Computed values

formula & space group & system & theory & remark & result & experimental value \\
\hline
K2ZnTe2 & P-4m2 & - & HSE & - & calculated bandgap 1.48 eV & K2ZnTe2 (Ibam): band gap = 3.0 eV (powder, optical) \\
Zr₂N₂S & No. 194 & - & HSE & - & calculated bandgap 1.42 eV & Zr2N2S (P63/mmc): optical gap = 2.9 eV (film, nanostructure, 99 nm, ellipsometry) \\
CoCrO4 & I-4 & transition: Néel & r²SCAN linear response & - & Curie-Weiss temperature from linear response -29 K; spin-wave velocity (linear response) 4.2 km s⁻¹ & - \\
HfTiAl & P63/mmc & - & anisotropic Eliashberg theory in PBEsol & - & anisotropic Eliashberg Tc 0.8 K & - \\
Pd₅Bi₄ & No. 25 & - & r²SCAN & - & bulk modulus K 104 GPa & - \\
Li3Ba2Mn3As5 & I-4m2 & - & r²SCAN & - & mean atomic volume 22.0 Å³ per atom & - \\
HfSnO₃ & No. 167 & - & r²SCAN+rVV10 & - & ΔHf -2.66 eV/atom & - \\
Ni₂SeBr₂ & No. 164 & - & HSE06+D3 & - & ΔHf -0.82 eV/atom & - \\
Li₂HfN₂ & No. 137 & - & r²SCAN & - & ΔHf -1.23 eV/atom & - \\
Li₆TeS₂ & No. 139 & - & HSEsol & - & calculated bandgap 2.97 eV & - \\
Li₃SmSb₂ & No. 164 & - & r²SCAN & 4f moments left out & net magnetization 0.00 μB per atom & - \\
Li3Ca2Cu2As3 & P63/mmc & - & HSE & - & calculated bandgap 0.51 eV & - \\
pyrite-type manganese disulfide & - & - & r²SCAN+rVV10 & - & net magnetization 0.00 μB per atom & - \\
TlI₃Cl₆ & No. 148 & - & r²SCAN & - & mean atomic volume 40.2 Å³ per atom & - \\
Na₂RuTaO₆ & No. 14 & element: Ru & PBEsol+U+V & - & mean U_LR 5.69 eV; mean linear-response V (metal–ligand) 1.58 eV; d-projected weight at the valence-band maximum (VBM) within PBEsol+U+V 14 % & - \\
Ca3Mn3SnGe2 & P4/nmm & - & r²SCAN+rVV10 & - & ΔHf -0.59 eV/atom & - \\